Simulation summary

Co2SSe2 (space group R-3m) was studied in rev-vdW-DF2, where its E_f equals -0.3 eV atom⁻¹.

Within rev-vdW-DF2, Hf₂ZrSe₄Te₂ (space group P3̄m1) (+1% biaxial strain in the (0001) plane) is found to have a mean atomic volume of 27 Å³ per atom.

C₁₈H₁₀Cl₂O₂S₂ (space group P1̄) (at 3 GPa) was studied in r2SCAN+D3(BJ), where its calculated electronic band gap equals 1.3 eV. When C18H10Cl2O2S2 (P-1) at ambient pressure is measured, the optical gap is 2.08 eV (295 K, optical spectroscopy).

AgScTe₂ (space group I4̄2d) was studied in DFT-r2SCAN, where its mean atomic volume equals 34 Å³ per atom.

Within DFT-HSE06, In₄AlAsSb₄ (space group R3m) is found to have a mean atomic volume of 33 Å³ per atom.

Within DFT-PBEsol, Fe₂Ni₃Ge (space group P3̄m1) (at 4.5 GPa) is found to have a calculated electronic band gap of 0.0 eV.

PbAuBiSe₃ (space group P2₁/m) was studied in PET-OMat-S (machine-learned potential), where its E_f equals -0.3 eV atom⁻¹.

Nb₃MoRu₂ (space group P4/mmm) (-1.5% uniaxial strain along [001]) was studied in DFT-r2SCAN, where its reflectivity R(λ = 589 nm) equals 64.17 %, its RI at 589 nm equals 4.438, its optical extinction coefficient at a wavelength of 589 nm equals 4.469, its RI at 193 nm equals 1.009 and its optical extinction coefficient at a wavelength of 193 nm equals 3.157.

Y3CoAl3Si2 (space group P-62m) (+1.5% shear strain between [0001] and [1-100]) was studied in SevenNet-0 (machine-learned potential), where its strain energy per atom equals 0.486 meV per atom and its shear stress τ equals 0.548 GPa.

AuVO₂ (space group R3̄m) (at 15 GPa) was studied in PET-MAD-S 1.6 (machine-learned potential), where its mean atomic volume equals 11 Å³ per atom.

Within DFT-HSE06, SrVSbO6 (space group P-1) (P-1 order with 67% unlike pairs) is found to have a calculated electronic band gap of 3.3 eV.

Within DFT-r2SCAN, Pb₇S₅Se₂ (space group R3̄m) is found to have an E_f of -0.7 eV atom⁻¹.

Within HSE06+D3(BJ), Hf3Ti3S2Se10 (space group Cm) (on the lattice of Hf3Zr3S2Se10) is found to have a calculated minimum direct band gap of 0.883 eV.

Hg₉Li (space group Pmmm) (on the lattice of Ag9Li) was studied in optB88-vdW (remark: doubtful), where its electronic DOS in a window of about ±0.2 eV centered on the Fermi energy equals 0.291 states/eV per atom.

Within MACE-MPA-0 (machine-learned potential), FePdNi (space group P6̄m2) is found to have a bulk modulus B of 161 GPa.

HfSnS₂Se₂ (space group P3̄m1) was studied in GLLB-SC, where its direction-averaged hole mass mh (harmonic mean) equals 0.379 m_e.

In4N2PAs (space group Cm) was studied in MS-B86bl (remark: doubtful: it includes the strain energy of another functional's geometry), where its E_f equals 0.2 eV atom⁻¹.

Li3UO4 (space group I4/mmm) was studied in PBEsol+U, where its magnetic moment per atom equals 0.1 Bohr magnetons per atom.

Within rVV10, C₆Cl₂N₄S₂ (space group P2₁/c) (at 6 GPa) is found to have a mean atomic volume of 13 Å³ per atom.

Within DFT-PBEsol, MnNiGa₂ (space group P4/mmm) (on the lattice of MnPdGa2) is found to have a magnetic moment per atom of 0.6 Bohr magnetons per atom.

Within MACE-MPA-0 (machine-learned potential), Cu₂GeSn₃O₆ (space group Cm) is found to have a bulk modulus B of 86 GPa.

CaRuCuSi2 (space group F222) (F222 order) was studied in MACE-MPA-0 (machine-learned potential), where its transverse acoustic velocity vT in polycrystalline form equals 3.127 km/s and its Debye characteristic temperature from elastic data equals 405.2 K.

Within PET-OMat-S (machine-learned potential), Ru4NiCu3Al8 (space group Amm2) (-1% biaxial strain in the (010) plane) is found to have a mean atomic volume of 13 Å³ per atom.

Within rev-vdW-DF2, LiO₂Br (space group P4₂/ncm) (+1.2% biaxial strain in the (001) plane) is found to have a strain energy per atom of 0.425 meV per atom and a mean in-plane normal stress in the tension-positive convention of 0.533 GPa.

Within HSEsol, Ni₁₀SeS₇ (space group P1) is found to have an electronic DOS in a window of about ±0.4 eV centered on the Fermi energy of 0.346 states/eV per atom.

CoPtPd₂Si₅ (space group P3m1) (+3% uniaxial strain along [0001]) was studied in r2SCAN+SOC, where its electronic DOS in a window of about ±0.2 eV centered on the Fermi energy equals 0.341 states/eV per atom and its uniaxial stress σ (positive in tension) equals 3.426 GPa.

Ag2GaAsSe4 (space group I-4) was studied in LAK, where its mean atomic volume equals 28 Å³ per atom.

TlPbI₂Br (space group Pmmm) was studied in DFT-r2SCAN, where its mean atomic volume equals 43 Å³ per atom.

Nb₂AuAl₃ (space group R3̄m) (on the lattice of Nb2NiAl3) was studied in DFT (LDA), where its calculated electronic band gap equals 0.0 eV.

Within LMBJ, BeZnSe2 (space group Pmc21) (remark: doubtful) is found to have an electron effective mass of 0.24 m_e.

Ta₂W₃Pb (space group Cmmm) was studied in DFT-PBEsol, where its mean atomic volume equals 17 Å³ per atom.

Within SCAN+rVV10, Pd₂B (space group Pnnm) (-2.4% uniaxial strain along [010], other dimensions held) is found to have an electronic DOS in a window of about ±0.2 eV centered on the Fermi energy of 0.255 states/eV per atom.